First-principles data

- Mg₄AlGa₃S₁₀ (#8): MACE-MPA-0+D3(BJ) (machine-learned potential) volume 19.8 Å³/atom
- CaY₂Au₂ZnIn₃ (#44): N12 volume 22.3 Å³/atom
- Pu2Pt (Pnma): DFT-LDA volume 22.0 Å³/atom
- Ag₃In (#194): r2SCAN+D3(BJ)+SOC volume 17.9 Å³/atom; vs observed: Ag3In (Pm-3m): volume 17.79 Å³/atom (diffraction)